Simulation summary

[HSE06+D3] orthoferrite SmFeO3 (Pnma): volume per atom = 11.4 Å³/atom; vs observed: volume 11.63 Å³/atom (diffraction)